Simulation summary

Crystal	Space group	System	Functional	Theoretical bandgap [eV]	lab value
CaLa2B10O19	C2	-	r²SCAN	5.37	band gap = 8.3 eV
TlCrO3	R3c	-	r2SCAN+U+rVV10	0.63	-
K3OBr	P6_3/mmc	-	HSE06	1.90	-
Cs2Te2S	Cc	-	DD-RSH-CAM with spin-orbit coupling	1.86	-
Ag2ScInS4	R-3m	-	HSE06	1.50	-
Cs3H(SH)2	C2	-	HSE06	3.92	-
layered LiRhO2	-	-	GW (G0W0@r2SCAN)	3.14	-
In2Te3	Cc	-	HSE06	1.31	In2Te3 (sphalerite, high-temperature, F-43m): band gap = 1.0 eV (298 K, approximate)
AuAlS2	R-3m	-	HSE06	2.44	-
W4P4Se5S6	P3	-	HSE06	2.01	-
CaSnTeO6	P312	-	GW (G0W0@r2SCAN)	5.41	-
BaPtP	P2_13	-	r²SCAN	0.00	band gap = 0 eV (a metal, no gap)
AlSbSe3	Cmc21	-	DD-RSH-CAM with spin-orbit coupling	2.04	-
3R beta-CuSCN	-	-	DD-r2SCANH with spin-orbit coupling	4.00	band gap = 3.6 eV (beta, hexagonal (rhombohedral), powder, UV-visible absorption)
RbCdAs3O6	P3	start: HSE06	GW (G0W0@HSE06)	4.46	-
NaMgSb	P4/nmm	-	HSE06	1.55	-
Li4CaSb2	P6_3/mmc	-	HSE06	0.96	-
Be2P2S6	P-1	-	GW (G0W0@r2SCAN)	3.40	-
CaCl2	I41/amd	-	HSE06	7.03	CaCl2 (Pnnm): band gap = 10.5 eV (single crystal, XPS and quantum yield)
BiGeSbSe4	R3m	-	HSE06	0.63	-
KI3Cl2	C2	-	HSE06	2.79	-
Rb2NaInF6	Fm-3m	-	HSE06	7.78	-
delta-Ti3Hg	Pm-3m	-	r2SCAN+rVV10	0.00	-
BaNi2P4	I4/mmm	-	r²SCAN	0.00	-